We ran PBEsol, with HSE06's band energies on BaS$_{3}$ (barium trisulfide) (P-42$_{1}$m) and found that its acoustic phonons' share of the electrons' resistance, to the nearest 5% is 5 %, its momentum relaxation time of electrons is 9 fs, its electron mobility from full matrix elements, along the best axis is 26 cm²/(V s), its size of the Seebeck coefficient with 10¹⁸ electrons per cm³, by that model is 490 μV/K, its electrons' density-of-states mass on HSE06's bands is 1.34 mₑ and its electron mobility in the basal plane, where the crystal is tetragonal, trigonal or hexagonal is 26 cm²/(V s).
We ran r²SCAN+U with independent particles and HSE06's gap on Nd$_{4}$Ni$_{3}$MnO$_{12}$ (P-1) (gap: HSE06, wavelength: 633, thickness: 200) and found that its spread of the onset of absorption between polarisations is 0.07 eV, its absorption coefficient at 633 nm is 28.21 per μm, its limiting solar efficiency of a film 200 nm thick is 25.1 % and its electronic permittivity by independent particles is 8.34.
When the (111) surface of CrB-type HfAl (Cmcm) is calculated with r²SCAN, the surface energy is 1.85 J/m².
When ZrIn (P4/mmm) is calculated with anisotropic Eliashberg theory in r²SCAN, the superconducting temperature by anisotropic Eliashberg theory in r2SCAN, with any correction for spin-orbit coupling is 0.2 K.
We ran r²SCAN+U on MgCrVO$_{4}$ (Imma) and found that its shear modulus is 73 GPa and its Young's modulus is 192 GPa.
We ran linear response in r²SCAN on Sc$_{2}$RuCd (P4/mmm) and found that its electron-phonon coupling λ is 0.28.
When Sc$_{3}$Ga$_{3}$Al (Cmcm) is calculated with r²SCAN, the shear modulus is 58 GPa and the Young's modulus is 143 GPa.
When Ni$_{3}$RhSi$_{4}$ (Pmn2$_{1}$) is calculated with r²SCAN, the plasma energy in r2SCAN is 3.91 eV, the resistivity at 300 K of a square wire 8 nm wide in r2SCAN is 24.6 μΩ cm, the phonon-limited resistivity at 77 K by Ziman's formula is 4.43 μΩ cm, the Drude lifetime of the electrons at 300 K in r2SCAN is 11.4 fs, the rise of the phonon-limited resistivity with temperature at 300 K in r2SCAN is 0.369 % per K and the ratio of the highest to the lowest resistivity by direction in r2SCAN is 3.12.
We ran r²SCAN with the gap of HSE06, with independent particles on Ba2ScSbO6 (Fm-3m) and found that its film's extinction coefficient k at 365 nm is 0.00 and its film's refractive index n at 365 nm is 2.06.
When the (001) surface of Sr3TaAs3O (Pnma) is calculated with r²SCAN+rVV10, the ionization potential is 4.01 eV.
We ran Eliashberg theory (on r²SCAN's linear response, with PBEsol's spin-orbit correction) on NiAs-type scandium monotelluride and found that its Sommerfeld coefficient γ in r2SCAN, with any correction for spin-orbit coupling is 4.24 mJ/(mol K²), its superconducting temperature by anisotropic Eliashberg theory in r2SCAN, with any correction for spin-orbit coupling is 0.0 K, its electron-phonon coupling λ in r2SCAN, with any correction for spin-orbit coupling is 0.34, its superconducting temperature by isotropic Eliashberg theory in r2SCAN, with any correction for spin-orbit coupling is 0.0 K, its product of λ and the phonons' mean square energy is 105 meV² and its logarithmic mean energy of the phonons that couple in r2SCAN, with any correction for spin-orbit coupling is 14.7 meV.
When TiZnGa2 (P4/mmm) (pH: 7) is calculated with a Pourbaix diagram (r²SCAN, with tabulated energies of ions and oxides), the driving force to decompose in water at pH 7 and 1.23 V is 5.41 eV per atom, the share of its atoms other than O and H that dissolve or leave as gas at pH 7 and 1.23 V is 0.00 % and the volume of the solids with oxygen that it turns into at pH 7 and 1.23 V, over its own is 1.7.
We ran r²SCAN on the (11-23) surface of Cu3ScSe3 (R-3) and found that its surface energy is 0.32 J/m².
We ran r²SCAN on Rb2ZnBr4 (Pnma) and found that its net moment is 0.00 μB per atom.
When KAsO3 (P-1) is calculated with r²SCAN, the calculated band gap is 4.10 eV.
We ran Boltzmann equation in r²SCAN+U on CaMg$_{14}$MnO$_{16}$ (P4/mmm) (remark: without scattering by spins) and found that its ratio of the best direction's lattice thermal conductivity to the worst's at 300 K by the Boltzmann equation in r2SCAN+U is 1.04, its lattice thermal conductivity in its worst direction at 300 K by the Boltzmann equation in r2SCAN+U is 18.75 W/(m K), its mean lattice thermal conductivity at 300 K by the Boltzmann equation in r2SCAN+U is 19.02 W/(m K) and its mean lattice thermal conductivity in r2SCAN+U at 300 K in grains of 20 nm is 5.84 W/(m K).